DFT results

Task: estimate the MACE-MPA-0 (machine-learned potential) result for Cs2TlCl3 in No. 71.
Answer: shear modulus (Hill average) 5.91 GPa, Young's modulus (Hill average) 15.53 GPa, Poisson's ratio (Hill average) 0.314, longitudinal speed of sound in a polycrystal 2.357 km/s, transverse speed of sound in a polycrystal 1.227 km/s and elastic Debye temperature 118.9 K

Q: What does PET-MAD-S 1.6 (machine-learned potential) give for Cd2SnGeN4 in I-4?
A: The shear modulus (Hill average) is 59.08 GPa, the Young's modulus (Hill average) is 155.9 GPa, the elastic constant C11 is 202.2 GPa, the elastic constant C12 is 118.1 GPa, the elastic constant C13 is 123.2 GPa and the elastic constant C33 is 166.7 GPa.

Q: What does PET-MAD-S 1.6 (machine-learned potential) give for MoRh2Zn in No. 123?
A: The shear modulus (Hill average) is 97.03 GPa, the Young's modulus (Hill average) is 251.6 GPa, the elastic constant C11 is 342.8 GPa, the elastic constant C12 is 123.3 GPa, the elastic constant C13 is 165.3 GPa and the elastic constant C33 is 264.6 GPa.

Task: estimate the PET-OMAD-S (machine-learned potential) result for Cd2MgZnS2Se2 in No. 6.
Answer: shear modulus (Hill average) 17.98 GPa, Young's modulus (Hill average) 48.76 GPa, highest zone-centre vibration of the computed cell 329.4 cm⁻¹, Poisson's ratio (Hill average) 0.356, longitudinal speed of sound in a polycrystal 4.195 km/s and transverse speed of sound in a polycrystal 1.984 km/s

Task: estimate the SevenNet-0 (machine-learned potential) result for Co2Al2Ge in P-3m1.
Answer: shear modulus (Hill average) 48.86 GPa, Young's modulus (Hill average) 130.3 GPa, elastic constant C11 194.5 GPa, elastic constant C12 110.0 GPa, elastic constant C13 85.23 GPa and elastic constant C33 222.5 GPa

Task: estimate the rVV10 result for CaHgAsCl in No. 166.
Answer: shear modulus (Hill average) 12.56 GPa, Young's modulus (Hill average) 34.29 GPa, elastic constant C11 72.26 GPa, elastic constant C12 38.06 GPa, elastic constant C13 31.21 GPa and elastic constant C33 47.95 GPa

Q: What does r2SCAN give for RbCl in P63/mmc?
A: The shear modulus (Hill average) is 7.79 GPa, the Young's modulus (Hill average) is 20.20 GPa, the energy relative to the rocksalt structure is 23.91 meV/atom, the Poisson's ratio (Hill average) is 0.296 and the longitudinal speed of sound in a polycrystal is 3.103 km/s.
Experimentally, RbCl (Fm-3m) has a longitudinal speed of sound of 3.08 km/s (at 298 K). Experimentally, RbCl (NaCl structure, Fm-3m) has a Young's modulus of 19.73 GPa (polycrystal, 298 K, Voigt-Reuss-Hill average of single-crystal constants, from single-crystal elastic constants). Experimentally, RbCl (cubic, Fm-3m) has a shear modulus of 7.5 GPa (293 K, polycrystalline average calculated from single-crystal elastic data). Experimentally, RbCl (rock salt, Fm-3m) has a Poisson's ratio of 0.295 (298 K, Hill average of single-crystal elastic constants, ultrasonic pulse).

Task: estimate the PET-OMat-S (machine-learned potential) result for HfPtZn in No. 189.
Answer: shear modulus (Hill average) 55.86 GPa, Young's modulus (Hill average) 149.3 GPa, elastic constant C11 234.6 GPa, elastic constant C12 132.7 GPa, elastic constant C13 116.8 GPa and elastic constant C33 183.0 GPa

Task: estimate the PET-OMat-S (machine-learned potential) result for In4AlN5 in No. 119.
Answer: shear modulus (Hill average) 62.44 GPa, Young's modulus (Hill average) 161.5 GPa, elastic constant C11 231.7 GPa, elastic constant C12 52.27 GPa, elastic constant C13 107.3 GPa and elastic constant C33 174.1 GPa

Task: estimate the SevenNet-l3i5 (machine-learned potential) result for MgZn4O5 in No. 82.
Answer: shear modulus (Hill average) 39.88 GPa, Young's modulus (Hill average) 108.5 GPa, elastic constant C11 170.8 GPa, elastic constant C12 99.54 GPa, elastic constant C13 116.0 GPa and elastic constant C33 154.2 GPa

Q: What does PET-OMAD-S+D3(BJ) (machine-learned potential) give for Cu3NbSe3Te in R3m?
A: The shear modulus (Hill average) is 24.90 GPa, the Young's modulus (Hill average) is 62.87 GPa, the elastic constant C11 is 68.42 GPa, the elastic constant C12 is 23.07 GPa, the elastic constant C13 is 34.09 GPa and the elastic constant C33 is 83.45 GPa.

Q: What does PET-OMat-S (machine-learned potential) give for Ni2Ga2Si in No. 164?
A: The shear modulus (Hill average) is 64.50 GPa, the Young's modulus (Hill average) is 166.5 GPa, the elastic constant C11 is 216.2 GPa, the elastic constant C12 is 99.02 GPa, the elastic constant C13 is 77.22 GPa and the elastic constant C33 is 255.7 GPa.